Calculated properties

Within AM05, La2AuGe (space group Fm-3m) is found to have a volume of 25.7 Å³/atom. Cu3SbS4 (space group P-43m) (under uniaxial strain of +2.4% in the [111] direction) was studied in DFT-r2SCAN, where its volume equals 19.6 Å³/atom. Experimentally, unstrained Cu3SbS4 (I-42m) has a volume of 19.49 Å³/atom (diffraction). Within DFT-PBEsol, SnGe6C (space group P3m1) is found to have a volume of 21.3 Å³/atom. CaZnSiTe4 (space group I-4) was studied in DFT-PBEsol, where its volume equals 32.1 Å³/atom. chromatite (calcium chromate(VI)) was studied in PET-MAD-S 1.6 (machine-learned potential), where its volume equals 13.6 Å³/atom. In experiments on CaCrO4 (I41/amd), the volume is 13.89 Å³/atom (diffraction). NiGe (nickel monogermanide) (space group P213) was studied in r²SCAN+SOC, where its volume equals 12.7 Å³/atom. In the lab, NiGe (Pnma) shows a volume of 13.40 Å³/atom (diffraction). Within DFT-PBEsol, Ti4MgC2P (space group P-6m2) is found to have a volume of 13.8 Å³/atom. SrGeS2 (space group Pm) was studied in DFT (LDA), where its volume equals 21.8 Å³/atom. Pb4GeSn3 (space group Amm2) ((010) biaxial strain, ε = -0.8%) was studied in DFT (LDA), where its volume equals 35.2 Å³/atom. Ba2Zn2PSbF2 (space group P4mm) was studied in PET-MAD-S 1.6 (machine-learned potential), where its volume equals 22.2 Å³/atom. Within MACE-MPA-0 (machine-learned potential), the Ta-V-Ga compound TaVGa (space group Imma) ((100) biaxial strain, ε = +0.5%) is found to have a volume of 15.4 Å³/atom. KLaSe2 (space group P63/mmc) was studied in r²SCAN+D3(BJ)-ATM, where its volume equals 32.0 Å³/atom. V4C2PS (space group P-6m2) was studied in DFT-PBEsol, where its volume equals 10.8 Å³/atom. GeInSbSe (space group P3m1) was studied in DFT (LDA) (remark: doubtful: it relaxed to a cell whose proportions differ from the given one's by over 8%), where its volume equals 27.6 Å³/atom. Within DFT-HSE06, L12 Cu3Al is found to have a volume of 12.5 Å³/atom. Zr3NiCu2Al3 (space group P-62m) was studied in DFT-r2SCAN, where its volume equals 16.3 Å³/atom. GaAl2N2P (space group P3m1) (-0.75% uniaxial strain along [11-20]) was studied in SevenNet-l3i5 (machine-learned potential), where its volume equals 13.6 Å³/atom. Within DFT-PBEsol, the francium osmium fluoride FrOsF6 (space group R-3) is found to have a volume of 19.3 Å³/atom. Within rev-vdW-DF2, TaPdAl (space group I4mm) is found to have a volume of 15.6 Å³/atom. the Fe-Rh-Al-Ga compound Fe2Rh6AlGa3 (space group I4mm) was studied in DFT-r2SCAN, where its volume equals 13.4 Å³/atom. Within rev-vdW-DF2, the sodium mercury tin sulfide Na2HgSnS4 (space group I-4) is found to have a volume of 27.5 Å³/atom. Cd5HgS6 (space group P31m) was studied in Stillinger-Weber (force field), where its volume equals 24.9 Å³/atom. Within HSE12, BSi2P (space group I-42d) is found to have a volume of 15.0 Å³/atom. Ba2MgSeO6 (space group Fm-3m) was studied in DFT-PBEsol, where its volume equals 12.5 Å³/atom.